First-principles data

compound; symmetry; system; method; V/N [A^3/atom]; measured
AlGaAs2; P3m1; -; PET-OMat-S (machine-learned potential); 23.7; -
wurtzite aluminum monophosphide; -; -; GFN1-xTB (tight binding); 21.5; -
ilmenite-type manganese metastannate; R-3; biaxially strained by +1.5% in the (0001) plane; PET-OMat-S (machine-learned potential); 12.8; unstrained MnSnO3 (R-3): volume = 12.02 Å³/atom (diffraction)
boron nitride; P-6m2; -; LDA; 8.6; BN (F-43m): volume = 5.91 Å³/atom (diffraction)